* ilmenite-type LiNbO3: DFT-PBE lattice parameter a 5.242 Å, unit-cell parameter c 14.42 Å, crystal density 4.291 g/cc, average distance from each atom to its closest neighbor 1.947 Å [measured: a = 5.212, c = 14.356 Å (powder, Powder X-ray Rietveld refinement); LiNbO3 (R3c): density 4.6 g/cm³]
* Cr1 N3 Sr2 (P-1, triclinic), P = 3 GPa: DFT-r2SCAN lattice parameter a 5.637 Å, cell parameter along the b axis 5.910 Å, unit-cell parameter c 6.604 Å, crystal density 4.900 g/cc, average distance from each atom to its closest neighbor 2.036 Å, shortest N–neighbor distance in the first coordination shell 1.709 Å [measured: Cr1 N3 Sr2 (P-1): a = 5.718, b = 5.954, c = 6.659 Å (single crystal, 173 K, single-crystal X-ray diffraction, on the paper's own axes)]